crystal & space group & system & method & bulk modulus [GPa] & experiment \\
\hline
full-Heusler YPd2Sn & - & - & PBE & 107 & - \\
YAlCO & P63mc & - & r2SCAN & 163 & - \\
W2CoNiSi2 & Ama2 & - & r2SCAN & 292 & - \\
Os3Sb2As4 & P21 & - & r2SCAN & 162 & - \\
TaFeP & Pnma & - & PBE & 266 & - \\
B2O3 & R-3c & - & r2SCAN+rVV10 & 58 & B2O3 (Cmc21): bulk modulus = 169 GPa (powder, synchrotron X-ray diffraction in a diamond anvil cell) \\
Cs2LiCeBr6 & Fm-3m & - & r2SCAN+U & 19 & - \\
ScNi2BeZn2 & P6/mmm & - & r2SCAN & 129 & - \\
ZrSb & P63/mmc & - & r2SCAN & 94 & - \\
ZrB & Pbam & - & PBE & 162 & - \\
CoFeO2(OH)2 & Pm & - & r2SCAN+U & 159 & - \\
Sr2Cr(BO3)2 & C2/m & - & r2SCAN+rVV10 & 87 & - \\
Na2Bi2Al3F17 & P-1 & no spin & r2SCAN+rVV10 & 58 & - \\
CsInBiSb & Pc & - & r2SCAN+rVV10 & 20 & - \\
Y2Pt & Pnma & no spin & r2SCAN & 74 & - \\
Rb2S3 & Cmc21 & - & r2SCAN+rVV10 & 19 & - \\
BaHgZn & P63/mmc & ISPIN = 1 & r2SCAN & 34 & - \\
Li2CO3 & Cm & - & r2SCAN+rVV10 & 68 & Li2CO3 (C2/c): bulk modulus = 31.5 GPa (powder, high-pressure neutron diffraction) \\
Li3SbO4 & P-1 & - & r2SCAN & 64 & - \\
Pt2CdZnGa2 & P4/nmm & - & r2SCAN & 116 & - \\
PaUO4Cl2 & P-1 & - & r2SCAN+rVV10 & 53 & - \\
NaScSn & Pnma & - & r2SCAN & 35 & - \\
NaAgTe & Pnma & - & r2SCAN+rVV10 & 40 & - \\
TlAg2SiTe4 & I-42m & - & r2SCAN & 32 & - \\
LiTaCo2H6 & Fm-3m & - & r2SCAN & 170 & - \\
Tl2PbHfS4 & C2/c & - & r2SCAN+rVV10 & 49 & - \\
LiAgB2O4 & P1 & - & r2SCAN+rVV10 & 66 & - \\
perovskite KVF3 & Pm-3m & - & PBE & 68 & - \\
Rb3LuBr6 & P21/c & - & r2SCAN+rVV10 & 15 & - \\
TlMn3O6 & C2/m & - & r2SCAN+rVV10 & 96 & - \\
GdPt & I41/amd & - & r2SCAN & 109 & - \\
Ti2ZnB2 & P-6m2 & - & PBE & 142 & - \\